trigonal CaZnO2 (space group P3m1, no. 156), -3% biaxial strain in the (11-20) plane by r²SCAN => average ε∞ 3.803, mean long-wavelength refractive index 1.950
rutile germanium(IV) oxide by PBEsol => average ε∞ 4.381, mean long-wavelength refractive index 2.093; vs observed: electronic permittivity 4.1 (in the basal plane), refractive index 2.05 (tetragonal, rutile)
InSc3N4 (space group Pmm2) by PBE (remark: doubtful) => average ε∞ 7.452, mean long-wavelength refractive index 2.730
trigonal zirconium disulphide (space group P-3m1, no. 164), -2.25% biaxial strain in the (0001) plane by PBEsol (remark: doubtful) => average ε∞ 11.78; vs observed: unstrained ZrS2 (CdI2 type, P-3m1): electronic permittivity 9.23 (in the basal plane, 298 K, infrared reflectance)
trigonal InScAl2N4 (space group P3m1, no. 156), at 9 GPa by LDA => average ε∞ 5.785
tetragonal Sr2SnPbO6 (space group I4/m, no. 87) by PBEsol (remark: doubtful) => average ε∞ 5.498, mean long-wavelength refractive index 2.345
wurtzite zinc monoxide by PBEsol (remark: doubtful) => average ε∞ 5.575; vs observed: electronic permittivity 3.7 (wurtzite, 298 K)
rhombohedral RbNbN2 (space group R-3m, no. 166) by PBE (remark: doubtful) => average ε∞ 10.27, mean long-wavelength refractive index 3.205
hexagonal zinc monoselenide, +2% biaxial strain in the (0001) plane, other dimensions held by PBE (remark: doubtful) => average ε∞ 7.380, mean long-wavelength refractive index 2.716; vs observed: unstrained ZnSe (F-43m): electronic permittivity 5.7, refractive index 2.4 (mean value)
tetragonal Cs3NbO8 (space group I-42m, no. 121) by r2SCAN+D3(BJ) => average ε∞ 2.811, mean long-wavelength refractive index 1.677, ne − no 0.002
CsCl-type caesium bromide (space group Pm-3m, no. 221) by PBE => average ε∞ 2.926, mean long-wavelength refractive index 1.711, ne − no 0.000; vs observed: electronic permittivity 2.78 (CsCl structure, 290 K), refractive index 1.6984 (cubic, at 589 nm, 298 K)
orthorhombic GaAl5Sb6 (space group Pmm2, no. 25) by PBEsol (remark: doubtful) => average ε∞ 13.02, mean long-wavelength refractive index 3.608